Computed values

spinel MgDy₂S₄ by PBEsol => average volume per atom 24 A^3/atom
Sb (Imma), no spin by r2SCAN+rVV10 => average volume per atom 30 A^3/atom [experiment: Sb (R-3m): volume 29.99 Å³/atom (78 K, diffraction)]
W₂TiO₆ (Pmn2₁) by r2SCAN+U => average volume per atom 11 A^3/atom
Ga₂InGe₃ (R3m) by r2SCAN => average volume per atom 23 A^3/atom
Ge (R3̄c) by r2SCAN => average volume per atom 21 A^3/atom [experiment: Ge (Fd-3m): volume 22.63 Å³/atom (298 K, diffraction)]
ordered InTe₀.₅S₂.₅ (Cm) by r2SCAN+rVV10 => average volume per atom 24 A^3/atom
Ru₂AuAgSe₅ (Pca2₁) by r2SCAN+rVV10 => average volume per atom 19 A^3/atom
MnCs₃Cl₅ (I4/mcm) by r2SCAN+U => average volume per atom 35 A^3/atom
Zr₂P₄O₁₁F₆ (P2₁/m) by r2SCAN+rVV10 => average volume per atom 14 A^3/atom
MnBe3 (I4/mmm) by r2SCAN => average volume per atom 8 A^3/atom
AuGeN (R3̄m) by r2SCAN => average volume per atom 15 A^3/atom
LaTlTe₂ (Fm3̄m) by r2SCAN+rVV10 => average volume per atom 32 A^3/atom